rhombohedral Nb2W3Al intermetallic (R-3m, no. 166), on the lattice of Nb2V3Al
functional: DFT-r2SCAN
DOS within ~0.2 eV of E_F: 0.409 states/eV per atom
bare in-plane plasma frequency ω_p,ab: 4.887 eV
product of resistivity and electron mean free path, averaged over directions: 12.84 10⁻¹⁶ Ω m²
basal-plane resistivity scaling figure of merit (ρ_0λ): 11.97 10⁻¹⁶ Ω m²
ρ_0λ along c: 15.00 10⁻¹⁶ Ω m²

rhombohedral CdRhF6 (cadmium rhodium fluoride) (R-3, no. 148), on the lattice of HgRhF6
functional: mBEEF
magnetic moment per atom: 0.12 μB/atom

monoclinic TaV5 intermetallic (C2/m, no. 12)
functional: PBEsol+DMFT
max. long-lived d moment (PM state): 0.374 μB
largest unscreened (instantaneous) d-shell local moment: 1.929 μB
m*/m_band: 1.341

tetragonal La4Ga2N (lanthanum gallium nitride) (I4/mmm, no. 139)
functional: PET-MAD-S 1.6 (machine-learned potential)
atomic volume: 27.8 Å³/atom

cubic TaV3C4 (tantalum vanadium carbide) (Pm-3m, no. 221)
functional: DFT-HSE06
DOS within ~0.2 eV of E_F: 0.406 states/eV per atom

Al2PBi (I-42d)
functional: DFT-PBEsol
B_0: 62 GPa

orthorhombic Sc3Ru2Pt intermetallic (Cmmm, no. 65), on the lattice of Sc3Ru2Ni
functional: DFT-r2SCAN
electron-phonon coupling parameter: 0.147
conduction-electron mean free path at 300 K: 25.02 nm

CaIn2Ga2 (P-3m1)
functional: DFT (LDA)
DOS within ~0.2 eV of E_F: 0.363 states/eV per atom

tetragonal ScAsSe (I4/mmm, no. 139)
functional: DFT-HSE06
atomic volume: 19.5 Å³/atom

hexagonal SnSi3 (tin silicide) (P-6m2, no. 187), on the lattice of GeSi3
functional: HLE17
DOS within ~0.2 eV of E_F: 0.090 states/eV per atom

orthorhombic MoPt2 intermetallic (Immm, no. 71), -1.6% biaxial strain in the (100) plane
functional: HISS
remark: without LO-TO splitting
highest Γ-point phonon frequency: 209 1/cm

Mg2AuIn (P4/mmm)
functional: DFT-PBEsol
atomic volume: 19.4 Å³/atom

ferroelectric LiNbO3 (R3c, no. 161), +2% biaxial strain in the (0001) plane, other dimensions held
functional: DFT-r2SCAN
remark: without LO-TO splitting
highest Γ-point phonon frequency: 878 1/cm
lab value: unstrained LiNbO3 (R-3): highest zone-centre phonon 738 cm⁻¹ (powder, Raman scattering)

NiAs-type MgSe (P63/mmc)
functional: PET-OMAD-S (machine-learned potential)
c44: 28.85 GPa
Poisson's ratio (Voigt–Reuss–Hill average): 0.273
longitudinal wave speed c_L in a polycrystal: 5.032 km s⁻¹
transverse sound velocity v_t of the polycrystalline aggregate: 2.813 km s⁻¹
Θ_D (elastic): 341.7 K

orthorhombic BaCu2GeSe4 (I222, no. 23), +1.5% biaxial strain in the (001) plane, other dimensions held
functional: rev-vdW-DF2
remark: doubtful: the gap is so narrow that the bands may be crossed or inverted
calculated minimum vertical band gap: 0.043 eV
lab value: unstrained BaCu2GeSe4 (P3121): band gap 1.88 eV (powder)

Lu2Si2O7 (C2/m)
functional: TASK
calculated band gap: 7.28 eV
lab value: optical gap 7.15 eV (10 K, exciton peak in synchrotron VUV luminescence excitation)